Computed values

## GeSc2SeTe3 [R3m]
r2SCAN+rVV10 results
ΔHf: -1.10 eV atom⁻¹

## gamma-Mg₂GeO₄, -2% biaxial strain in the (001) plane
r²SCAN results
elastic strain energy: 8.416 meV/atom
average in-plane normal stress (+ tensile, − compressive): -6.941 GPa

## Al2 B1 Ga1 N4 [I-4], at 3 GPa
GGA-PBEsol results
computed bandgap: 2.99 eV

## In4 N4 S1 Zn1 [R3m]
r2SCAN+rVV10 results
volume per atom: 16.1 Å^3/atom

## Al2 B2 Ga1 N5 [Imm2]
GGA-PBEsol results
electron effective mass: 0.42 m₀

## Cd1 Cu2 Pb1 S1 Te3 [Cm]
GGA-PBEsol results
bulk modulus K: 52 GPa

## Ta2Ga [I4/mmm]
PET-OMAD-S (machine-learned potential) results
ΔHf: -0.10 eV atom⁻¹

## C1 Ga2 Hf6 [P4/mmm], on the lattice of Ti6Ga2C
PBEsol+SOC results
DOS within ~0.2 eV of EF: 0.623 states/eV per atom

## La2PtPdP2 [P-6m2], +2% biaxial strain in the (0001) plane
HSE06 results
minimum optical phonon frequency ω_min at the Γ point (imaginary modes negative): 71.99 cm-1

## Co1 Ni5 [Cmmm], on the lattice of CoCu5
vdW-DF2 results
DOS within ~0.2 eV of EF: 1.750 states/eV per atom
near-EF spin polarization: -80.32 %
maximum local spin moment: 1.815 Bohr magnetons

## Ag2 La2 O5 [C2/m], at 4 GPa
rev-vdW-DF2 results
DOS within ~0.2 eV of EF: 0.278 states/eV per atom

## Ca2 O4 Si1 [Pbam]
SevenNet-0 (machine-learned potential) results
volume per atom: 11.3 Å^3/atom
measured: Ca2 O4 Si1 (P21/c): volume 12.38 Å³/atom (diffraction)

## S3 Se2 Sn6 Te1 [C2]
r²SCAN results
remark: doubtful: the cells may differ in a second way, such as a distortion that only some of them made, so their differences needn't come from the stated change
ω_max(Γ) of the simulation cell: 210.6 cm-1

## Ca2 H6 Ru1 [Fm-3m]
GW (G₀W₀@HSE06) results
computed bandgap: 4.49 eV

## Ge4 Ni3 Pt1 Ti4 [P-43m]
GGA-PBEsol results
bulk modulus K: 161 GPa

## L12 TiPd₃
HSE06 results
minimum optical phonon frequency ω_min at the Γ point (imaginary modes negative): 127.0 cm-1

## As1 Ge2 P2 Sb1 Zn2 [P1], +1.6% biaxial strain in the (001) plane
r2SCAN+D3(BJ)-ATM results
volume per atom: 22.6 Å^3/atom

## Al1 In2 S2 Te2 [Cm]
GGA-PBEsol results
ΔHf: -0.46 eV atom⁻¹

## Br2 Hf1 S2 [P-1]
r2SCAN+D3(BJ) results
remark: doubtful
electron effective mass: 2.43 m₀

## Ag1 Al5 Ti1 [P4/mmm]
SevenNet-0 (machine-learned potential) results
C44: 22.92 GPa
Poisson's ratio νH in the Hill approximation: 0.399
longitudinal sound speed in the polycrystalline material: 5.412 km s⁻¹
shear sound speed (polycrystalline): 2.220 km s⁻¹
Debye temperature from elastic constants: 291.4 K

## Lu1 N2 Ta1 [P6₃/mmc]
HISS results
remark: doubtful
computed bandgap: 0.26 eV

## C1 Ge1 Sn4 [Cm]
HSE06 results
Debye temperature from elastic constants: 281.4 K

## Co1 Si2 [I4/mcm], at 3 GPa
HSE06 results
DOS within ~0.2 eV of EF: 0.236 states/eV per atom

## As2 Be2 Ca1 [P-3m1]
LDA results
remark: without LO-TO splitting
highest-frequency Γ mode without LO–TO splitting: 474 cm-1

## wurtzite InSb [P6₃mc]
LDA results
minimum optical phonon frequency ω_min at the Γ point (imaginary modes negative): 28.78 cm-1

## Cd2 Hg1 Mg1 Te4 [Pm], at 6 GPa
PBE0 results
computed smallest direct gap: 2.256 eV

## Si2 Sn1 [I-4m2]
r²SCAN results
bulk modulus K: 73 GPa

## Ag1 Cd1 Y2 [Fm-3m]
PET-OMAD-S (machine-learned potential) results
bulk modulus K: 63 GPa

## MgIn2 [Cmmm]
GGA-PBEsol results
bulk modulus K: 45 GPa

## Ca1 Nb2 O6 [C2/m], -1% biaxial strain in the (001) plane
r²SCAN results
static dielectric constant ε0: 14.2
measured: unstrained Ca1 Nb2 O6 (Pbcn): static permittivity 22.8 (298 K, component 11, at 5-500 kHz)

## K1 Li2 O4 V1 [I-42m], at 2.5 GPa
PET-OMat-S (machine-learned potential) results
volume per atom: 12.5 Å^3/atom

## CoNbO3 [R-3]
r²SCAN results
remark: not the ground state
minimum optical phonon frequency ω_min at the Γ point (imaginary modes negative): 128.2 cm-1